Calculated properties

Crystal; Symmetry; System; Method; Remark; Result; experiment
Ta2NbCo9; P-3m1; -; SevenNet-l3i5 (machine-learned potential); -; volume 12.1 Å³/atom; -
Mn2OSe; P-4m2; under biaxial strain of +2% in the (001) plane; DFT (PBEsol); -; strain normal to the (001) plane -3.083 %; -
BiSbTe3; -; 2D slab; DFT (PBEsol); -; computed smallest direct gap 1.031 eV; -
Lu4C2TeSe; R3m; -; DFT (PBEsol); -; "density 7.921 g/cm³; mean distance to the nearest neighbour 2.368 Å; lattice constant a 3.926 Å; lattice constant c 87.66 Å; mean distance from the Lu site to its first shell of neighbours 2.304 Å"; -
ordered In0.5Al0.5N; P3m1; P = 5 GPa; HSE06@PBE; -; computed band gap 2.15 eV; In0.5Al0.5N (alloy, wurtzite, P63mc): optical gap = 2.56 eV (film, sputtered on sapphire, degenerate n-type 10^20-10^21 cm-3, Burstein-Moss shifted)
1T-SnS2; -; -; PBE+D3(BJ); -; bulk modulus 35 GPa; bulk modulus = 29 GPa (berndtite, single crystal, isothermal, linear P-V fit to 5 GPa, static compression)
AgCrS2; R3m; -; DFT (PBE); -; lowest optical phonon at the zone centre (negative if imaginary) 28.37 cm⁻¹; -
Sr2FeTaO6; P4/mmm; uniaxially strained by -0.8% along [100]; SevenNet-0 (machine-learned potential); -; volume 13.0 Å³/atom; unstrained Sr2FeTaO6 (P21/c): volume = 12.57 Å³/atom (diffraction)
TiRuO3; R3c; at 7.5 GPa; DFT (PBEsol); -; computed band gap 0.29 eV; -
Ga3NO3; R-3m; +2% uniaxial strain along [11-20], other dimensions held; GFN1-xTB (tight binding); -; "energy relative to the unstrained cell 2.981 meV/atom; uniaxial stress, positive in tension 4.118 GPa"; -
Hf4Co7Ge6; Im-3m; -; PW91; -; computed band gap 0.00 eV; -
Nb2PtCu; P4/mmm; on the lattice of Zr2PtCu; r2SCAN+SOC; -; "density of states within about 0.2 eV of the Fermi level 1.191 states/eV per atom; mean Fermi velocity 2.489 10⁵ m/s"; -
YGaN2; R-3m; in the ScGaN2 lattice; WC; -; mean electron mass 0.37 m_e; -
ordered Sn0.5Si0.5O2; Cc; -; rigid-ion Morse (force field); doubtful: it relaxed to a cell whose proportions differ from the given one's by over 8%; lowest optical phonon at the zone centre (negative if imaginary) 39.06 cm⁻¹; -
wurtzite BeS; -; -; MACE-MPA-0 (machine-learned potential); -; bulk modulus 114 GPa; BeS (F-43m): bulk modulus = 105 GPa
LiAl3; I4/mmm; -; MACE-MPA-0 (machine-learned potential); -; "shear modulus (Hill average) 26.42 GPa; Young's modulus (Hill average) 69.21 GPa; elastic constant C11 96.66 GPa; elastic constant C12 40.89 GPa; elastic constant C13 44.25 GPa; elastic constant C33 94.47 GPa"; -